Computed values

compound  symmetry  system  functional  remark  volume [Å³/atom]  experimental value
rhombohedral HfAl2CaO6  R32  -  PET-OMAD-S (machine-learned potential)  -  9.8  -
anti-rutile Ti2N  -  +3% uniaxial deformation along [100]  DFT (LDA)  -  11.9  unstrained Ti2N (P42/mnm): volume 12.37 Å³/atom (diffraction)
monoclinic ordered Sn0.5Si0.5O2  P2  -2% uniaxial deformation along [010]  DFT (r2SCAN)  -  13.8  -
monoclinic ordered Ge0.75Si1.25C  Pm  (100) biaxial strain, ε = +1.2%  MACE-MPA-0 (machine-learned potential)  doubtful: it relaxed to a cell whose proportions differ from the given one's by over 8%  13.9  -